[LDA] rhombohedral Pb2Ge2STe3 in R3m, no. 160, biaxial ε_∥ = +2.4%, (0001) plane: volume per atom = 27.8 Å^3/atom
[GFN1-xTB (tight binding)] SC16 gallium(III) arsenide, uniaxial strain ε = +2% along [001]: volume per atom = 22.3 Å^3/atom [measured: unstrained GaAs (F-43m): volume 22.59 Å³/atom (diffraction)]
[HSE] Cs2SiClBr5 in I4mm: volume per atom = 35.6 Å^3/atom
[r²SCAN] tetragonal Cs2AuCdI in P4/nmm, no. 129, 4 GPa: volume per atom = 35.1 Å^3/atom
[r²SCAN] monoclinic Sr6As3I2Cl in C2/m, no. 12: volume per atom = 34.8 Å^3/atom
[GFN1-xTB (tight binding)] monoclinic zirconium trisulphide (ZrS3) in P2_1/m, no. 11 (remark: doubtful: it relaxed to a cell whose proportions differ from the given one's by over 8%): volume per atom = 18.9 Å^3/atom
[r²SCAN] tetragonal Sc2Rh4CuPtB2 in I4/mmm, no. 139: volume per atom = 13.7 Å^3/atom
[LDA] rhombohedral In3Ga2Tl2P7 in R3m, no. 160: volume per atom = 23.9 Å^3/atom
[HISS] tetragonal RhPdZnAl in P4mm, no. 99, 3 GPa: volume per atom = 13.3 Å^3/atom
[MS-B86bl] hexagonal NaAlAsH in P6_3mc, no. 186, uniaxial strain ε = +1% along [11-20]: volume per atom = 19.6 Å^3/atom
[r²SCAN] monoclinic strontium dicarbide (SrC2) in C2/m, no. 12: volume per atom = 19.3 Å^3/atom [measured: SrC2 (I4/mmm): volume 19.09 Å³/atom (diffraction)]
[SevenNet-0 (machine-learned potential)] cubic MgAu4Sn in F-43m, no. 216: volume per atom = 20.6 Å^3/atom
[MACE-MPA-0 (machine-learned potential)] SrSnV2O8 in P-3m1, -4.5% biaxial strain in the (11-20) plane: volume per atom = 15.4 Å^3/atom
[BEEF-vdW] AgCuGa2Se2Te2 in C2: volume per atom = 27.7 Å^3/atom
[MS-PBEl] hexagonal Zr3IrGa5 in P-62m, no. 189: volume per atom = 17.3 Å^3/atom
[HSE] tetragonal LuCoPO in P4/nmm, no. 129: volume per atom = 13.8 Å^3/atom
[r²SCAN] tetragonal indium(II) oxide (InO) in I4/mmm, no. 139, biaxial ε_∥ = -1%, (001) plane: volume per atom = 18.1 Å^3/atom
[LDA] orthorhombic Sn3Si2Ge in Imm2, no. 44, biaxial ε_∥ = -1.5%, (001) plane: volume per atom = 25.7 Å^3/atom
[TM] cubic CABB (Cs2AgBiBr6) in Fm-3m, no. 225, 6 GPa: volume per atom = 30.5 Å^3/atom
[PET-OMAD-S (machine-learned potential)] tetragonal W3Mo2Ru in P4/mmm, no. 123: volume per atom = 15.2 Å^3/atom
[BEEF-vdW] tetragonal Ru3ZnSiGe in I4/mmm, no. 139: volume per atom = 13.6 Å^3/atom
[MACE-MPA-0 (machine-learned potential)] rhombohedral ScCd3AlO6 in R3m, no. 160: volume per atom = 13.8 Å^3/atom
[GGA-PBEsol] tetragonal Ag2ZnCl4 in I-4, no. 82: volume per atom = 24.9 Å^3/atom
[optB88-vdW] trigonal HfTa3CN3 in P3m1, no. 156: volume per atom = 11.0 Å^3/atom